{"formula": "ordered ZnS0.5Se0.25Te0.25", "sg": "P-4m2", "xc": "PBEsol", "remark": "doubtful", "static dielectric constant": 10.3}
{"formula": "gallium niobate", "sg": "I-4", "case": "+2% axial strain in the [110] direction", "xc": "PBEsol", "static dielectric constant": 4.3}
{"formula": "Be2Zn2Te3S", "sg": "Cm", "xc": "r²SCAN", "static dielectric constant": 10.3}
{"formula": "InBiS3", "sg": "P21/m", "case": "(010)-plane biaxial strain: +1.6%, cell clamped out of plane", "xc": "r²SCAN", "static dielectric constant": 47.4}
{"formula": "GaBP2", "sg": "Cm", "xc": "r²SCAN", "static dielectric constant": 10.6}
{"formula": "ordered Al0.2In0.8P0.8Sb0.2", "sg": "P1", "xc": "PBEsol", "remark": "doubtful", "static dielectric constant": 14.6}
{"formula": "ordered MgSe0.4Te0.6", "sg": "I-4m2", "case": "-0.8% axial strain in the [001] direction", "xc": "PBEsol", "static dielectric constant": 7.8}
{"formula": "Zr3TiN4O2", "sg": "Amm2", "xc": "PBEsol", "remark": "doubtful: it relaxed to a cell whose proportions differ from the given one's by over 8%", "static dielectric constant": 18.7}
{"formula": "TaBi2NaO6", "sg": "R3", "case": "biaxially strained by -1.5% in the (10-10) plane", "xc": "PBEsol", "static dielectric constant": 27.8}
{"formula": "ordered BaGaTa0.5Nb0.5O5", "sg": "P-1", "case": "biaxially strained by +1.2% in the (001) plane", "xc": "PBEsol", "static dielectric constant": 28.2}
{"formula": "Al2InN3", "sg": "P3m1", "xc": "r²SCAN", "static dielectric constant": 9.5}
{"formula": "ZnPbCdMgSe4", "sg": "I-4", "case": "+2% axial strain in the [110] direction", "xc": "PBEsol", "static dielectric constant": 11.2}
{"formula": "Rb2SCl6", "sg": "Fm-3m", "xc": "LDA", "static dielectric constant": 8.4}
{"formula": "cubic double perovskite BiLuBa2O6", "xc": "r²SCAN+D3(BJ)", "static dielectric constant": 28.6}
{"formula": "ordered CaS0.25Se0.5Te0.25", "sg": "P-4m2", "xc": "PBEsol", "static dielectric constant": 9.7}
{"formula": "BiAg2NaBr3Cl3", "sg": "P1", "xc": "PBEsol", "static dielectric constant": 12.7}
{"formula": "TlK2AsCl6", "sg": "R3", "xc": "PBEsol", "static dielectric constant": 22.6}
{"formula": "Sc2SSeH2", "sg": "P-3m1", "xc": "r²SCAN", "remark": "doubtful", "static dielectric constant": 22.2}
{"formula": "rutile GeO2", "sg": "P42/mnm", "case": "-2.25% biaxial strain in the (110) plane", "xc": "PBEsol", "static dielectric constant": 13.5, "lab value": "unstrained GeO2 (P42/mnm): static permittivity = 14.5 (single crystal, in the basal plane, infrared reflectance)"}
{"formula": "delafossite cuprous aluminate", "sg": "R-3m", "case": "biaxially strained by +1% in the (10-10) plane", "xc": "r²SCAN", "static dielectric constant": 9.2, "lab value": "unstrained CuAlO2 (R-3m): static permittivity = 9.3 (single crystal, in the basal plane, infrared reflectance and fringe fit)"}
{"formula": "BeNa2SnS4", "sg": "I-4", "xc": "PBEsol", "static dielectric constant": 9.0}
{"formula": "ordered Mg0.5Zn0.25Hg0.25S", "sg": "P-42m", "xc": "PBEsol", "static dielectric constant": 9.5}
{"formula": "BaSiN2", "sg": "I-42d", "case": "+1.6% biaxial strain in the (110) plane", "xc": "SOGGA11", "static dielectric constant": 34.5}
{"formula": "MgHfIrAl", "sg": "F-43m", "xc": "r²SCAN", "static dielectric constant": 33.3}
{"formula": "Sc2RbCl7", "sg": "Cmmm", "xc": "r²SCAN+D3(BJ)", "static dielectric constant": 12.4}
{"formula": "Cs2CaCd2Te4", "sg": "C2/m", "xc": "r²SCAN+D3(BJ)-ATM", "static dielectric constant": 10.2}
{"formula": "Sr4Sb2O", "sg": "I4mm", "xc": "PBEsol", "remark": "doubtful: two programs disagree under PBEsol", "static dielectric constant": 23.4}
{"formula": "lithium gallate", "sg": "I-42d", "xc": "r²SCAN", "static dielectric constant": 6.6, "lab value": "LiGaO2 (Pna21): static permittivity = 8.5 (for longitudinal-wave transducer element)"}
{"formula": "In2BaO4", "sg": "I41/amd", "xc": "r²SCAN+D3(BJ)-ATM", "static dielectric constant": 10.6}
{"formula": "NaYS2", "sg": "P2/m", "xc": "r²SCAN", "static dielectric constant": 12.2}
{"formula": "In3Na2Br5", "sg": "C2/m", "xc": "PBEsol", "static dielectric constant": 17.9}
{"formula": "ZrMg6O8", "sg": "Fm-3m", "xc": "PBEsol", "static dielectric constant": 12.5}